| Crystal | Symmetry | Case | expt. | Theory | Remark | Result |
|---|---|---|---|---|---|---|
| YZnAsO | R3̄m | neutral oxygen interstitial (Oᵢ), 32-atom cell | undoped YZnAsO (P4/nmm): band gap = 1.9 eV (optical) | HSE06 | - | calculated largest spacing between adjacent energy levels near the Fermi level 1.270 eV; calculated ε(lowest unoccupied) − ε(highest occupied) 1.270 eV |
| Ta₃Cr | - | (110)-cut slab, about 9 Å thick, with W for the outermost Cr | - | vdW-DF-cx | - | density of states N(E) averaged over approximately EF ± 0.2 eV 0.950 states/eV per atom |
| Ca₂Au₃Al₄Si₂ | Cmmm | (110) facet, 8.1 Å film | - | PBEsol | - | density of states N(E) averaged over approximately EF ± 0.2 eV 0.425 states/eV per atom |
| Ba₃NiO₄ | R3̄c | substitutional tantalum impurity at the nickel site (TaNi), 1 in 4 | - | r2SCAN+rVV10 | doubtful: the run may have ended in a false, metastable or unconverged electronic or spin state | calculated largest spacing between adjacent energy levels near the Fermi level 1.119 eV; calculated ε(lowest unoccupied) − ε(highest occupied) 0.000 eV |
| CuSn₂GaO₄ | C2/m | - | - | r2SCAN+D3(BJ)-ATM | - | atomic volume 14 A^3/atom |
| ZrPt₃Se₅Te₃ | P3m1 | neutral vacancy on the selenium sublattice (VSe) (site 1 of 5), 36-atom cell | - | LDA | - | density of states N(E) averaged over approximately EF ± 0.4 eV 0.379 states/eV per atom |
| Zn4Ge4TeSe3 | P3m1 | - | - | vdW-DF3-opt2 | - | E_f 0.0 eV per atom |
| BaMg₆Zn₄ | P6̄m2 | - | - | r2SCAN | - | lattice parameter along the a axis 7.832 Å; unit-cell parameter c 4.517 Å; ρ_calc 3.769 g/cm³; avg. NN distance rNN 2.838 Å; average nearest-neighbor distance around Ba (CN = 18) 3.741 Å |
| CaScAu₄ | - | (110)-cut slab, about 10 Å thick, with Pd for the outermost Au | - | vdW-DF | - | E_vac − EF 3.1 eV |
| TaNbAgS₄ | - | neutral silver-on-niobium antisite defect (AgNb) in a sheet, 28-atom cell | - | PBEsol | - | density of states N(E) averaged over approximately EF ± 0.4 eV 0.442 states/eV per atom |
| TaPt₃Se₈ | P3̄m1 | substitutional sulfur impurity at the selenium site (SSe) (site 2 of 4), 1 in 24 | - | r2SCAN+D3(BJ) | - | energy of substitution -0.1 eV |
| V₂FeGa | Ama2 | - | - | PBEsol | - | B0 212 GPa |
| Ba₂AlTe₄ | P2₁/m | - | - | HISS | doubtful | density of states N(E) averaged over approximately EF ± 0.4 eV 0.011 states/eV per atom |
| Rb2Cd2OSeS | P-1 | - | - | r2SCAN | - | E_f -1.2 eV per atom |
| MgLaNi₂As₂ | P3̄m1 | (101̄0) facet, 10.7 Å film | - | HSE06 | - | density of states N(E) averaged over approximately EF ± 0.2 eV 0.350 states/eV per atom |
| V₃AlC₂ | P6₃/mmc | neutral hydrogen interstitial defect (Hᵢ), 48-atom cell | - | MS-B86bl | - | density of states N(E) averaged over approximately EF ± 0.4 eV 0.484 states/eV per atom |
| EuHg₃ | - | (0001)-cut slab, about 8 Å thick, with Y for the outermost Eu | - | r2SCAN | - | E_vac − EF 4.1 eV |
| SnNb₂MoS₈ | P3m1 | substitutional tantalum impurity at the niobium site (TaNb) (site 2 of 2), 1 in 6 | - | HSE06+D3(BJ) | - | highest spin magnetic moment among all atomic sites 0.696 Bohr magnetons |
| Ta₃W₄Cr | P4/mmm | substitutional molybdenum impurity at the tungsten site (MoW) (14-fold site), 1 in 16 | - | PBEsol | - | density of states N(E) averaged over approximately EF ± 0.4 eV 0.556 states/eV per atom |
| Mo₂Se₃Te | R3m | neutral vacancy on the selenium sublattice (VSe) (site 3 of 3), 24-atom cell, from the pure elements | - | r2SCAN+rVV10 | - | ΔEf 3.4 eV |
| B1 cadmium(II) selenide | - | substitutional cobalt impurity at the cadmium site (CoCd), 1 in 16 | - | r2SCAN | - | energy of substitution 1.9 eV |
| Zr₅Ti₃N₈ | P2/m | neutral titanium-on-zirconium antisite defect (TiZr) (site 3 of 3), 32-atom cell | - | r2SCAN | - | density of states N(E) averaged over approximately EF ± 0.4 eV 0.388 states/eV per atom |
| BaSrNiF₆ | P3m1 | - | - | LDA+U | - | highest spin magnetic moment among all atomic sites 1.724 Bohr magnetons |
| NbCuSe2 | P63mc | - | - | MS1 | - | density of states N(E) averaged over approximately EF ± 0.4 eV 0.089 states/eV per atom |
| Tl₂MnSnTe₄ | I4̄2m | neutral tellurium-on-tin antisite defect (TeSn), 32-atom cell | - | N12 | not the ground state | total spin magnetic moment of the cell 20 Bohr magnetons; highest spin magnetic moment among all atomic sites 4.095 Bohr magnetons |
| CaNi₂Cu₄ | I4/mmm | - | - | mBEEF | - | density of states N(E) averaged over approximately EF ± 0.2 eV 0.528 states/eV per atom |
| Y2Ir3Rh | R-3m | - | - | LDA | - | E_f -0.8 eV per atom |
| Heusler NbCo₂Al | - | neutral niobium-on-cobalt antisite defect (NbCo), 32-atom cell, from the pure elements | - | PBEsol | - | ΔEf 1.9 eV |
| CaLaInGa | F4̄3m | (110) facet, 10.7 Å film | - | r2SCAN | - | E_vac − EF 3.1 eV |
| Pt5B2 | P-1 | neutral B interstitial, 28-atom cell, B-rich | - | PBEsol | - | ΔEf 0.2 eV |
| Ta₂Co₃Si | P6₃/mmc | substitutional antimony impurity at the silicon site (SbSi), 1 in 6 | - | OFR2 | - | density of states N(E) averaged over approximately EF ± 0.4 eV 0.995 states/eV per atom |
| BiTaO4 | P-1 | Ce substituting for Ta (site 1 of 2), 1 in 4 | undoped BiTaO4 (P-1): band gap = 3.06 eV (powder, UV-vis diffuse reflectance) | PBEsol | doubtful: the moment doesn't fit the electron count, so bands are partly filled on this k-mesh | calculated largest spacing between adjacent energy levels near the Fermi level 1.357 eV; calculated ε(lowest unoccupied) − ε(highest occupied) 0.000 eV |